Simulation summary

Crystal; Symmetry; Case; Functional; Remark; Result; experiment
Ta2VFe; P4/mmm; -; PET-OMat-S (machine-learned potential); -; volume per atom 15.0 Å^3/atom; -
LiYbAg2Sb2; P-3m1; -; PBEsol; -; volume per atom 21.3 Å^3/atom; -
YGaGe; P2/m; superlattice with a 1 + 1 repeat; vdW-DF-cx; -; density of states N(E) averaged over approximately EF ± 0.4 eV 0.375 states/eV per atom; -
CaC2-type YC2; -; -; r²SCAN-L; -; density of states N(E) averaged over approximately EF ± 0.4 eV 0.261 states/eV per atom; -
ZrSi2; Cmcm; -; vdW-DF2; -; density of states N(E) averaged over approximately EF ± 0.4 eV 0.275 states/eV per atom; -
IrPb2; Fm-3m; -; r2SCAN; -; E_form 0.07 eV atom⁻¹; -
LaScAl4; Pmma; superlattice with a 2 + 2 repeat; r2SCAN; -; density of states N(E) averaged over approximately EF ± 0.4 eV 0.512 states/eV per atom; -
ordered PbCd0.5Hg0.5S1.5Se0.5; R3m; superlattice with a 1 + 1 repeat; optB88-vdW; doubtful: it includes the strain energy of another functional's geometry; E_form -0.62 eV atom⁻¹; -
Gd4BiSbO4; P4/mmm; superlattice with a 1 + 1 repeat; r2SCAN; -; compression modulus 74 GPa; -
AgAuIn4; P-3m1; superlattice with a 4 + 4 repeat; HSE06; doubtful: differences from other cells or methods may come from unequal k-meshes, smearings or other settings; density of states N(E) averaged over approximately EF ± 0.4 eV 0.301 states/eV per atom; -
Zn2VSe2S2; P-4; superlattice with a 2 + 2 repeat; optPBE-vdW; -; "reflectance (589 nm) 31.12 %; refractive index at a wavelength of 589 nm 3.404; optical constant k at λ = 589 nm 0.611; refractive index at a wavelength of 193 nm 2.094; optical constant k at λ = 193 nm 1.388"; -
Mo2C; P-3m1; -; MACE-MPA-0 (machine-learned potential); -; volume per atom 12.4 Å^3/atom; -
ordered PdAl0.5Ga0.5; P4/mmm; superlattice with a 1 + 1 repeat; LDA; -; E_form -0.75 eV atom⁻¹; -
NdHg; Pm-3m; -; HISS; doubtful: the run may have ended in a false, metastable or unconverged electronic or spin state; volume per atom 31.4 Å^3/atom; volume 26.98 Å³/atom (diffraction)
ordered TiCoSi0.5Ge0.5; Pmc21; superlattice with a 4 + 4 repeat; HSEsol; -; computed band-gap energy 0.00 eV; -
Mg4RhAu2Ag; R-3m; -; BLYP; doubtful: it includes the strain energy of another functional's geometry; E_form -0.57 eV atom⁻¹; -
TiNb4In; Amm2; -; PET-OMat-S (machine-learned potential); -; volume per atom 18.7 Å^3/atom; -
Y2PtAl; Amm2; -; HLE17; -; density of states N(E) averaged over approximately EF ± 0.4 eV 0.973 states/eV per atom; -
ordered In0.75Ga0.25Se0.5S0.5; Pm; -; PBEsol; -; E_form -0.49 eV atom⁻¹; -
ScInTe2; P-3m1; superlattice with a 1 + 1 repeat; LDA; doubtful: it includes the strain energy of another functional's geometry; E_form -0.82 eV atom⁻¹; -
SrNiPtGe; P2/m; superlattice with a 1 + 1 repeat; AM05; -; density of states N(E) averaged over approximately EF ± 0.4 eV 0.522 states/eV per atom; -
TiCo; Pm-3m; -; PBEsol; -; "ρ_calc 6.981 g/cm³; average nearest-neighbor distance 2.546 angstrom; unit-cell edge length a 2.940 angstrom; avg. distance from Co to its 12 NNs 2.677 angstrom"; a = 2.995 Å (CsCl type)
TiNi2Pt2; P2/m; 1 + 1 superlattice; HSE06; doubtful; volume per atom 14.1 Å^3/atom; -
ordered AlAs0.5P0.5; P-6m2; superlattice with a 3 + 3 repeat; HSE06; -; computed band-gap energy 0.00 eV; -